Compound, Space group, System, Method, Remark, Result, experiment
HfSiO4, #216, -, r2SCAN meta-GGA, -, atomic volume 22.8 Å³ per atom, HfSiO4 (I41/amd): volume 10.73 Å³/atom (diffraction)
Cu3CdS4, #156, -, PET-OMat-S (machine-learned potential), -, polycrystalline shear modulus in the Voigt-Reuss-Hill approximation 14.34 GPa; VRH-averaged elastic modulus E 40.33 GPa; C11 90.60 GPa; C12 62.69 GPa; C13 54.62 GPa; C33 122.5 GPa, -
ordered ZnS0.5Se0.5, #156, -0.5% isotropic strain within the (0001) plane, r2SCAN meta-GGA, without LO-TO splitting, maximum zone-center phonon frequency (no LO-TO splitting) 303 cm-1, -
TiWNb2O8, #6, -, TPSS, -, electronic density of states near the Fermi level (within about 0.4 eV) 0.483 states/eV per atom, -
WHfCN, #156, -, DFT (PBEsol), -, electronic density of states near the Fermi level (within about 0.2 eV) 0.364 states/eV per atom; ⟨vF⟩ 3.669 10⁵ m/s, -
NbZr2Hf2N5, #139, P = 2.5 GPa, DFT (PBEsol), -, electronic density of states near the Fermi level (within about 0.2 eV) 0.303 states/eV per atom, -
LaLuO3, P3m1, "+1.6% biaxial strain in the (0001) plane, other dimensions held", DFT (PBEsol), doubtful, strain-induced change in total energy 7.798 meV per atom, -
Sn2ZrBa3O9, #123, -, DFT (PBEsol), -, atomic volume 14.2 Å³ per atom, -
La2GaAl2As, Imm2, +1.6% biaxial strain in the (001) plane, PET-OMat-S (machine-learned potential), -, atomic volume 24.4 Å³ per atom, -
PbGe3, #156, using the SnGe3 cell parameters, rSCAN, -, calculated bandgap energy 0.00 eV, -
Mg2CdSn2S5, I4/mmm, -, r2SCAN meta-GGA, -, calculated bandgap energy 0.00 eV, -
Au8Ca3, #229, P = 4.5 GPa, SCAN, -, electronic density of states near the Fermi level (within about 0.4 eV) 0.385 states/eV per atom, -